Computed values

Within DFT (PBEsol), CeIr3B2 (P6/mmm, No. 191) is found to have a spin polarisation near the Fermi level of 42.11 % and a largest spin moment on one atom of 0.455 μB.
GeSnO2 (P4mm, No. 99) was studied in DFT (PBEsol), where its shear modulus (Hill average) equals 28.28 GPa, its Young's modulus (Hill average) equals 71.12 GPa, its elastic constant C11 equals 112.4 GPa, its elastic constant C12 equals 103.3 GPa and its elastic constant C13 equals 13.08 GPa.
α-Mg ((0001) in-plane biaxial strain of -1%) was studied in DFT (PBE) (remark: without LO-TO splitting), where its highest zone-center phonon equals 256 cm⁻¹. As measured, unstrained Mg (hcp, P63/mmc) has a highest zone-centre phonon of 7.23 THz, or 241 cm⁻¹ (290 K, Γ3+ mode, from force-constant fit to measured phonon data).
BaCu3Ga4 (P4/mmm, No. 123) ((001) in-plane biaxial strain of +1.5%) was studied in DFT (PBE), where its strain normal to the (001) plane equals -1.329 %.
GaAlPAs (Pmm2, No. 25) (-2.4% [010] uniaxial strain, lateral dimensions fixed) was studied in DFT (PBEsol), where its mean distance to the nearest neighbour equals 2.372 Å, its shortest distance from P to its first shell of neighbours equals 2.354 Å and its longest distance from P to its first shell of neighbours equals 2.367 Å.
B33 ZrNi (Cmcm) (-0.8% biaxial strain in the (001) plane) was studied in EAM (force field) (remark: doubtful: it relaxed to a cell whose proportions differ from the given one's by over 8%), where its energy relative to the unstrained cell equals 1.153 meV/atom and its mean in-plane stress, positive in tension equals -1.542 GPa.
Within DFT (PBE), beta-CuSe (+0.75% axial strain in the [001] direction) is found to have a density of states within about 0.4 eV of the Fermi level of 0.379 states/eV per atom, an energy relative to the unstrained cell of 0.309 meV/atom and a uniaxial stress, positive in tension of 0.743 GPa.
Within rigid-ion Morse (force field), SrGeO3 (R32, No. 155) (15 GPa) is found to have a lowest optical phonon at the zone centre (negative if imaginary) of 62.22 cm⁻¹.
CdPbSeTe (P3m1, No. 156) was studied in DFT (PBEsol), where its density equals 5.954 g/cm³, its mean distance to the nearest neighbour equals 2.756 Å, its lattice constant a equals 4.653 Å and its mean distance from the Pb site to its 4 nearest neighbours equals 2.974 Å.
Within WC, Nb2VN3 (Immm) (at 3 GPa) is found to have a magnetic moment of 0.14 μB per atom.
Within PET-OMat-S+D3(BJ) (machine-learned potential), CsKMnH6 (F-43m, No. 216) is found to have a bulk modulus of 15 GPa.
Within HSE06@PBE, MgZn4O5 (P3m1, No. 156) (ordered, space group P3m1, 10% unlike pairs) is found to have a calculated band gap of 2.72 eV. In experiments on Mg0.2Zn0.8O (wurtzite, P63mc), the band gap is 3.58 eV (film, 300 K, UV-Vis transmittance and reflectance).
Within DFT (PBE), Pb2HfZrO6 (P4/mmm) is found to have a formation energy of -2.51 eV per atom.
Within PBE+D3, corundum-type In2O3 (R-3c) is found to have a volume of 13.3 Å³ per atom. Experimentally, it has a volume of 12.61 Å³/atom (diffraction).
Within DFT-LDA, CaSbO3 (Pm-3m, No. 221) is found to have a calculated band gap of 0.00 eV.
RuCo2Si6 (P-3m1, No. 164) was studied in DFT (PBEsol), where its lattice constant a equals 3.770 Å, its lattice constant c equals 9.654 Å, its density equals 5.413 g/cm³, its mean distance to the nearest neighbour equals 2.288 Å, its shortest distance from Ru to its first shell of neighbours equals 2.422 Å and its longest distance from Ru to its first shell of neighbours equals 2.516 Å.
Within WC, Si4C3Ge (Amm2, No. 38) is found to have a density of states within about 0.2 eV of the Fermi level of 0.106 states/eV per atom.
TiTa2Nb2Ru5 (P4/mmm, No. 123) (2.5 GPa) was studied in MS2, where its calculated band gap equals 0.00 eV.
K4SnTe4 (P-43m) was studied in PW91, where its volume equals 42.8 Å³ per atom.
Within rev-vdW-DF2, Mo2SeTe3 (P-3m1, No. 164) (ordered, space group P-3m1, 20% unlike pairs) is found to have a calculated band gap of 0.43 eV.
AgCuMn2Sb2 (P-4m2) (+0.75% biaxial strain in the (001) plane) was studied in MACE-MPA-0 (machine-learned potential), where its volume equals 18.9 Å³ per atom.
HgBa2CuO4 (P4/mmm) (+1.5% biaxial strain in the (001) plane) was studied in BLYP, where its volume equals 20.1 Å³ per atom.
Within hybrid DFT (HSE06), Mg2TiGeO6 (R3, No. 146) is found to have a calculated band gap of 5.09 eV.
Within DFT-LDA, HfO2 (P42/nmc, No. 137) is found to have a lowest optical phonon at the zone centre (negative if imaginary) of 108.0 cm⁻¹.
Within optB88-vdW, Ge2SiN4 (Cc) (remark: doubtful) is found to have a hole mass (harmonic mean over directions) of 1.344 m_e.
Ni3Ir (Pmm2, No. 25) (in the Ru3Ir lattice) was studied in DFT (r2SCAN), where its magnetic moment equals 0.86 μB per atom.
Within GFN1-xTB (tight binding), SnGe (P63mc, No. 186) (-1.6% axial strain in the [11-20] direction) is found to have a lowest optical phonon at the zone centre (negative if imaginary) of 26.16 cm⁻¹.
Ca2Mn2N (P4/mmm) was studied in hybrid DFT (HSE06) (remark: doubtful: differences from other cells or methods may come from unequal k-meshes, smearings or other settings), where its largest spin moment on one atom equals 4.447 μB.
Se (P3121, No. 152) was studied in HSE06@PBE, where its calculated smallest direct gap equals 1.087 eV. As measured, it has a smallest direct gap of 1.95 eV (at an unstated temperature).
Ba2Ag2CTe (P-6m2) was studied in revPBE+D3(BJ), where its calculated band gap equals 0.00 eV.
Within hybrid DFT (HSE06), SnO2 (P-3m1, No. 164) is found to have a calculated smallest direct gap of 2.958 eV. In the lab, SnO2 (P42/mnm) shows a band gap of 3.5 eV (n-type electrode).
Within MACE-MPA-0 (machine-learned potential), Al2AsSb (R3m) (-1.5% biaxial strain in the (0001) plane) is found to have a volume of 25.8 Å³ per atom.